Computed values

[hybrid DFT (HSE06)] Al2GaIn2As5 (R3m): calculated energy gap = 1.00 eV
[DFT (r2SCAN)] NdFeAuSi3 (P-6m2): calculated energy gap = 0.00 eV
[HSE06@PBE] KAlMo2O8 (P-3m1), at 4.5 GPa: calculated energy gap = 5.75 eV
[HSE06@PBE] AgInMo2O8 (I-4), at 20 GPa: calculated energy gap = 2.05 eV [experimental value: AgInMo2O8 (phase not stated): optical gap 2.25 eV (powder, nanostructure, hydrothermal nanosheets, UV-vis diffuse reflectance)]
[mBJ] MgZnAl4O8 (F-43m): calculated energy gap = 6.05 eV
[DFT (PBEsol)] rock-salt SiC (Fm-3m), +3% biaxial strain in the (001) plane: calculated energy gap = 0.00 eV [experimental value: unstrained SiC (hexagonal, P63mc): band gap 3.26 eV]
[GW (G0W0@LDA)] lonsdaleite Si: calculated energy gap = 1.02 eV [experimental value: band gap 1.2 eV (4-layer polytype, optical transmission)]
[PBE+D3(BJ)] NbTaS4 (P-3m1), +2.4% uniaxial strain parallel to [1-100]: calculated energy gap = 0.00 eV